First-principles data

- SrRuSe3 [Pm-3m]: SevenNet-l3i5 (machine-learned potential) shear modulus (Hill average) 4.48 GPa, Young's modulus (Hill average) 13.11 GPa, elastic constant C11 63.71 GPa, elastic constant C12 59.39 GPa, elastic constant C44 7.26 GPa, Poisson's ratio (Hill average) 0.464
- α-BiB₃O₆, (100) in-plane biaxial strain of +1.5%: PBE (remark: without LO-TO splitting) top optical phonon 1438 cm-1; vs measured: unstrained BiB3O6 (C2): highest zone-centre phonon 1484 cm⁻¹ (single crystal, 300 K, polarized infrared reflectivity)
- Hg₇SeSTe₅ [Cm, monoclinic]: WC energy of formation -0.18 eV/atom
- face-centered cubic Sc: PBEsol volume 23.6 Å³/atom; vs measured: volume 23.41 Å³/atom (diffraction)
- manganese carbide Mn₃C [Pnma, orthorhombic]: LDA (remark: doubtful) volume 8.6 Å³/atom
- Ti3IrSi4 [Pm]: PET-OMat-S (machine-learned potential) energy of formation -0.63 eV/atom
- δ-NiIn: PBE volume 15.7 Å³/atom
- ordered AlP₀.₅Sb₀.₅ [R3m, rhombohedral]: PBEsol bulk modulus 66 GPa
- Al-Cu compound AlCu [R3̄m, rhombohedral]: EAM (force field) volume 13.4 Å³/atom; vs measured: AlCu (C2/m): volume 14.03 Å³/atom (diffraction)
- ordered GaAs₀.₈Sb₀.₂ [Imm2, orthorhombic], (010) in-plane biaxial strain of +1.5%: PBEsol longest distance from As to its first shell of neighbours 2.502 Å, strain normal to the (010) plane -0.724 %
- Sc-Nb-Sn compound ScNbSn₄ [F222, orthorhombic]: PET-OMAD-S (machine-learned potential) volume 21.3 Å³/atom
- GeS, freestanding sheet, -2.4% in-plane biaxial strain: LDA hole mass (harmonic mean over directions) 0.567 m_e
- cubic SrTiO3 [Pm-3m]: PBE mean electronic relative permittivity 6.161, long-wavelength refractive index (mean over directions) 2.482, birefringence (extraordinary less ordinary index) 0.000; vs measured: electronic permittivity 6.2 (from n squared), refractive index 2.38 (cubic perovskite, at 633 nm, 298 K); SrTiO3 (phase not stated): size of the birefringence 0.001 (single crystal, 99% 18O-substituted, ferroelectric, approximate low-temperature maximum, zero field, rotating analyzer)
- ZrSSe, freestanding sheet: HSEsol computed band gap 1.28 eV
- scandium sodium fluoride ScNaF₄ [R3̄m, rhombohedral], uniaxial strain ε = +0.8% along [0001]: GLLB-SC (remark: doubtful) mean electron mass 7.50 m_e
- β-H₂CoO₂: optB88-vdW net moment 0.60 μB/atom
- GeSe, sheet, -3% biaxial strain in its plane: LDA (remark: without LO-TO splitting) top optical phonon 224 cm-1
- Fe-Co-Pt compound FeCoPt [Imm2, orthorhombic]: EAM (force field) lowest optical phonon at the zone centre (negative if imaginary) 108.2 cm⁻¹
- ordered Sn₀.₁₂₅Ge₀.₈₇₅Se [Cm, monoclinic], uniaxial strain ε = +1% along [100]: rev-vdW-DF2 longest distance from Sn to its first shell of neighbours 2.813 Å, mean transverse strain -0.281 %
- ordered CdTe₀.₅S₀.₅ [P4̄m2, tetragonal]: AM05 computed smallest direct gap 0.637 eV
- titanium cobalt germanide TiCo₆Ge₆ [P6/mmm, hexagonal], (0001) in-plane biaxial strain of -4.5%: PBEsol strain normal to the (0001) plane 2.680 %
- barium strontium zirconium oxide BaSrZr₂O₆ [Amm2, orthorhombic], uniaxial strain ε = -1.2% along [001]: rigid-ion Morse (force field) (remark: doubtful) volume 14.5 Å³/atom
- CoCd2TeO6 [Fm-3m], on the lattice of CoPb2TeO6: PBE spin polarisation near the Fermi level -93.11 %, largest spin moment on one atom 2.555 μB
- BaSrCoNiO₅ [Pmmm, orthorhombic], (100) in-plane biaxial strain of -3%: PBE density of states within about 0.2 eV of the Fermi level 0.736 states/eV per atom, spin polarisation near the Fermi level -77.41 %, largest spin moment on one atom 2.284 μB, energy relative to the unstrained cell 14.72 meV/atom, mean in-plane stress, positive in tension -6.143 GPa